C7H6ClNO4S (P-1, triclinic), -0.5% uniaxial strain along [001]
functional: HSE12
remark: doubtful: the cell may not be fully relaxed
calculated band gap: 4.00 eV

V2Pt3Zn (P4/mmm, tetragonal)
functional: SCAN
remark: doubtful: it includes the strain energy of another functional's geometry
ΔH_f: -0.75 eV per atom

BaSnF6 (Fm-3m), -0.8% biaxial strain in the (111) plane
functional: DFT (PBEsol)
mean atomic volume: 23.4 Å³ per atom

CoPtPd2Si5 (P3m1, trigonal)
functional: HSE06 hybrid DFT
electronic DOS in a window of about ±0.2 eV centered on the Fermi energy: 0.285 states/eV per atom

C12O12Ru4S4 (I-43m, cubic), at 3 GPa
functional: r²SCAN+rVV10
remark: doubtful
hole effective mass (harmonic mean over directions): 4.558 m0

Ti4CoCu8Al3 (P4/mmm, tetragonal), at 12 GPa
functional: optB88-vdW
electronic DOS in a window of about ±0.4 eV centered on the Fermi energy: 0.757 states/eV per atom
spin polarization near the Fermi level: -10.52 %
max. atomic spin moment m_s: 1.136 μ_B

BeCd3Te4 (I-42m, tetragonal), +1.12% shear strain between [100] and [001]
functional: r2SCAN meta-GGA
strain energy: 0.305 meV per atom
shear stress: 0.276 GPa

YSc2In3N6 (Cm, monoclinic)
functional: HSE06 hybrid DFT
calculated lowest direct bandgap: 2.161 eV

beta-SrSi2 (I41/amd)
functional: r2SCAN meta-GGA
mean atomic volume: 22.8 Å³ per atom
observed: volume 22.63 Å³/atom (diffraction)

Y2Pd3ZnSi4 (P-4m2, tetragonal), -1% biaxial strain in the (001) plane
functional: DFT (PBEsol)
mean atomic volume: 16.7 Å³ per atom

Ti3GaN2 (P63/mmc, hexagonal), at 10 GPa
functional: MGGAC
electronic DOS in a window of about ±0.4 eV centered on the Fermi energy: 0.444 states/eV per atom

C7H7NO2S4 (P21/c, monoclinic)
functional: PBEsol+D3(BJ)
remark: doubtful
hole effective mass (harmonic mean over directions): 4.622 m0

LiAlO2 (P63/mmc), at 4 GPa
functional: r2SCAN meta-GGA
mean atomic volume: 9.5 Å³ per atom
observed: LiAlO2 (P41212) at ambient pressure: volume 10.52 Å³/atom (diffraction)

C10H22MnN4O16P4 (P-1, triclinic)
functional: r²SCAN+rVV10
mean atomic volume: 9.1 Å³ per atom
observed: volume 9.59 Å³/atom (291 K, diffraction)

Pd2Pt4Ge3 (Amm2, orthorhombic)
functional: PET-OMat-S (machine-learned potential)
mean atomic volume: 15.8 Å³ per atom

La4AgO7 (C2/m, monoclinic)
functional: WC
electronic DOS in a window of about ±0.4 eV centered on the Fermi energy: 0.060 states/eV per atom

Na2LiBi3ZrS8 (C2/m, monoclinic)
functional: HSE06 hybrid DFT
calculated band gap: 2.50 eV

Ga3PAs2 (C2/m, monoclinic), C2/m order with 56% unlike pairs
functional: DFT-LDA
electronic DOS in a window of about ±0.4 eV centered on the Fermi energy: 0.469 states/eV per atom

Cu2CdSnS3Se (Cc, monoclinic)
functional: r2SCAN meta-GGA
ρ: 4.995 g/cm^3
mean NN distance: 2.347 angstrom
lattice constant a: 11.16 angstrom
lattice parameter b: 7.978 angstrom
unit-cell edge length c: 7.969 angstrom
∠(a, c) of the conventional cell: 90.37 deg

Zn3Si2GeP6 (C2, monoclinic)
functional: HSE06 hybrid DFT
effective mass of electrons: 0.21 m0

Hg2Pb3S3Se2 (Imm2, orthorhombic)
functional: r2SCAN meta-GGA
mean atomic volume: 25.5 Å³ per atom

Pt2AuCu2Pd3 (C2/m), +3.6% uniaxial strain along [010]
functional: r2SCAN meta-GGA
distance from palladium to the furthest atom in its first coordination sphere: 2.782 angstrom
average lateral strain: -1.310 %

K3RhO4 (I4/mmm, tetragonal)
functional: PBEsol+DMFT
largest local d moment surviving at long times in the paramagnet: 0.485 μ_B
max. instantaneous d moment: 1.446 μ_B

SrPbPCl (Pmm2)
functional: HSE06 hybrid DFT
calculated lowest direct bandgap: 1.798 eV
median energy of optical transitions: 4.417 eV